When HfY3O (space group Pm-3m) is calculated with DFT-PBEsol, the Poisson's ratio (Hill average) is 0.297.
We ran DFT-HSE06 on BiRhSe (space group P213) and found that its lattice constant a is 6.292 Å, its density is 10.42 g/cm³, its mean distance to the nearest neighbour is 2.588 Å, its shortest distance from Se to its first shell of neighbours is 2.541 Å and its longest distance from Se to its first shell of neighbours is 2.727 Å. When it is measured, a = 6.283 Å and the density is 10.47 g/cm³ (pyrite type, 298 K, ordered, X-ray density).
When C3H6NSb (space group C2/c) (at 2 GPa) is calculated with HSE06+D3(BJ), the volume is 10.2 Å³/atom. In the lab, C3H6NSb (C2/c) at ambient pressure shows a volume of 12.48 Å³/atom (173 K, diffraction).
When GaAgMg2Te3Se (space group Cm) is calculated with DFT-r2SCAN, the bulk modulus is 44 GPa.
When CuK7O4 (space group Imm2) is calculated with MACE-MPA-0 (machine-learned potential) (remark: doubtful: it relaxed to a cell whose proportions differ from the given one's by over 8%), the energy of formation is -0.99 eV/atom.
When Al2Ir3Ta (space group P4/mmm) is calculated with DFT (LDA), the volume is 13.8 Å³/atom.
We ran DFT-PBEsol on Al5Hf3 (space group Pmmm) (at the lattice parameters of Hf3Ga5) and found that its density of states within about 0.2 eV of the Fermi level is 0.490 states/eV per atom.
We ran r2SCAN-L on TiNb2Mo (space group Immm) and found that its density of states within about 0.2 eV of the Fermi level is 1.231 states/eV per atom and its mean Fermi velocity is 3.678 10⁵ m/s.
We ran DFT-HSE06 on AlW2C (space group P63/mmc) and found that its density of states within about 0.2 eV of the Fermi level is 0.408 states/eV per atom, its shear modulus (Hill average) is 121.5 GPa, its Young's modulus (Hill average) is 310.1 GPa, its elastic constant C11 is 360.9 GPa, its elastic constant C12 is 107.6 GPa and its elastic constant C13 is 194.6 GPa.
We ran PBEsol+DMFT on Cu2Fe3Ir3 (space group Cmmm) and found that its largest lasting moment of a d shell in the paramagnet is 2.352 μB and its largest instantaneous moment of a d shell is 2.634 μB.
When Ga2Hf3 (space group P4/mbm) (at the lattice parameters of Hf3Si2) is calculated with r2SCAN+SOC, the density of states within about 0.2 eV of the Fermi level is 0.986 states/eV per atom.
When ZnInGaSe3Te (space group P1) (+2.4% uniaxial strain along [100]) is calculated with revM06, the theoretical smallest direct gap is 3.408 eV.